| Formula | Space group | Case | measured | Theory | Remark | Result |
|---|---|---|---|---|---|---|
| rhombohedral CaCN2 | #166 | - | - | DFT (r2SCAN) | - | calculated bandgap energy 3.99 eV |
| monoclinic LiHF | #12 | - | - | DFT-PBEsol | - | mean high-frequency relative permittivity 1.983; directionally averaged long-wavelength refractive index 1.408 |
| tetragonal TaRu3Ge2 | #123 | [001] axis strained uniaxially by +1.6% | - | hybrid DFT (HSE06) | - | calculated bandgap energy 0.00 eV |
| trigonal CuPd | #156 | - | - | DFT (r2SCAN) | - | DOS near E_F (about ±0.2 eV) 0.536 states/eV per atom; average electron speed at the Fermi level 5.715 10⁵ m/s; free-carrier plasma energy averaged over all directions 6.455 eV; intraband plasma energy for polarisation parallel to the basal plane 6.858 eV; ħω_p,c 5.560 eV; bulk resistivity × MFP, directional mean 8.135 10⁻¹⁶ Ω m² |
| zincblende MgTe | - | +0.8% equibiaxial strain in (001) | - | PBEsol on HSE06 bands + SOC | - | electron mobility averaged over all directions at room temperature 429.7 cm² V⁻¹ s⁻¹; directionally averaged electron mobility in the plane of the applied strain at room temperature 430.7 cm² V⁻¹ s⁻¹; mobility of electrons along the normal to the strained plane at room temperature 427.9 cm² V⁻¹ s⁻¹; hole mobility μ_h at room temperature (averaged over directions) 33.36 cm² V⁻¹ s⁻¹; ⟨μ_h⟩ in the strained plane (300 K) 31.17 cm² V⁻¹ s⁻¹; hole mobility perpendicular to the strained plane at room temperature 37.76 cm² V⁻¹ s⁻¹ |
| triclinic Y4Lu2WO12 | #2 | - | - | DFT-PBEsol | - | calculated bandgap energy 2.92 eV |
| 2H-TaS2 | - | [11-20] axis strained uniaxially by -1.5% | - | r2SCAN+D3(BJ)-ATM | - | DOS near E_F (about ±0.2 eV) 0.747 states/eV per atom; elastic strain energy 2.585 meV/atom; uniaxial stress (+ tensile, − compressive) -2.924 GPa |
| tetragonal Na2YbCl4 | #139 | - | - | PET-OMat-S (machine-learned potential) | - | volume per atom 28.8 Å3/atom |
| hexagonal Ti3Ir2NiAl3 | #189 | - | - | DFT (r2SCAN) | - | volume per atom 14.7 Å3/atom |
| monoclinic In4Sn | #12 | -1.5% equibiaxial strain in (001) | - | DFT (r2SCAN) | - | ε_⊥ (normal to the (001) plane) 1.890 % |
| cubic RuAl3 | #223 | - | - | DFT (r2SCAN) | - | DOS near E_F (about ±0.2 eV) 0.348 states/eV per atom; polycrystalline shear modulus in the Voigt-Reuss-Hill approximation 93.70 GPa; Hill Young's modulus E_H 234.6 GPa; C11 336.2 GPa; C12 68.41 GPa; C44 73.54 GPa |
| tetragonal BaScGeF | #129 | at the lattice parameters of BaAlGeF | - | DFT (r2SCAN) | - | lowest ω_opt(Γ) (< 0 if imaginary) 79.45 cm-1 |
| trigonal LaGa3Al2 | #164 | - | - | DFT (r2SCAN) | - | formation energy from the elements -0.38 eV atom⁻¹ |
| Mo | - | - | electron–phonon coupling constant 0.41 (bcc) | DFT-PBEsol | - | electron-phonon interaction constant lambda 0.427; electron mean free path at room temperature 12.75 nm |
| monoclinic NiPdAg2O4 | #10 | - | - | PBE0 | - | volume per atom 12.5 Å3/atom |
| trigonal Ga3PAs2 | #156 | +1.5% strain along the [0001] axis, no transverse cell relaxation | - | DFT (r2SCAN) | - | elastic strain energy 2.246 meV/atom; uniaxial stress (+ tensile, − compressive) 2.394 GPa |
| rhombohedral BaSrHf2O6 | #146 | at 10 GPa | - | optB88-vdW | - | volume per atom 14.4 Å3/atom |
| tetragonal ZrOS | P4/nmm | - | ZrOS (P213): volume 15.40 Å³/atom (diffraction) | MN15 | - | volume per atom 13.4 Å3/atom |
| rhombohedral Sr2CuZn | #160 | - | - | hybrid DFT (HSE06) | - | lowest ω_opt(Γ) (< 0 if imaginary) 64.69 cm-1 |
| monoclinic As2Se3 | #14 | [001] axis strained uniaxially by -3% | - | r2SCAN+D3(BJ) | - | longest center-to-vertex distance in the As coordination polyhedron 2.435 Å; mean lateral strain ε_lat 1.405 % |
| PdPt2TeS4Se | P1 | - | - | rev-vdW-DF2 | - | DOS near E_F (about ±0.2 eV) 0.255 states/eV per atom |
| rhombohedral HfMoGe2 | #166 | - | - | PET-MAD-S 1.6 (machine-learned potential) | - | formation energy from the elements -0.07 eV atom⁻¹ |
| rhombohedral Pt2Cu3 | #166 | +2.4% (0001) biaxial strain, out-of-plane dimension fixed | - | DFT-PBEsol | without LO-TO splitting | highest phonon wavenumber at q = 0 (without LO–TO splitting) 234 cm-1 |
| KGeBi | R3m | - | - | DFT-PBEsol | without LO-TO splitting | highest phonon wavenumber at q = 0 (without LO–TO splitting) 191 cm-1 |
| monoclinic Mg2CdZnO4 | #8 | - | - | MACE-MPA-0+D3(BJ) (machine-learned potential) | - | formation energy from the elements -2.08 eV atom⁻¹ |
| tetragonal KBSiS4 | #82 | - | - | DFT-PBEsol | doubtful | hole eff. mass (directional harmonic avg.) 1.143 m₀ |
| trigonal ZrTa2Rh9 | #164 | - | - | r2SCAN+SOC | - | formation energy from the elements -0.68 eV atom⁻¹ |
| scheelite-type BaWO4 | #88 | -1% equibiaxial strain in (001) | - | GW (G0W0 from HSE06) | - | calculated smallest valence-to-conduction band gap at the same k-point 7.647 eV |
| monoclinic Cu2AgAl3S6 | #5 | - | - | DFT-PBEsol | - | average electron effective mass 0.21 m₀ |
| tetragonal CdAg2TiS4 | #82 | - | - | MACE-MPA-0 (machine-learned potential) | - | bulk modulus B_0 46 GPa |
| monoclinic SnVS4 | #10 | - | - | AM05+SOC | - | DOS near E_F (about ±0.2 eV) 0.483 states/eV per atom; highest spin magnetic moment among all atomic sites 0.748 μB; maximum absolute m_orb over all atomic sites 0.023 μB |
| cubic CrPd3 | #221 | at the lattice parameters of CrRh3 | - | DFT-PBEsol | - | DOS near E_F (about ±0.2 eV) 1.123 states/eV per atom; average electron speed at the Fermi level 2.711 10⁵ m/s; electron spin polarization in an energy window around E_F 62.53 %; highest spin magnetic moment among all atomic sites 2.469 μB |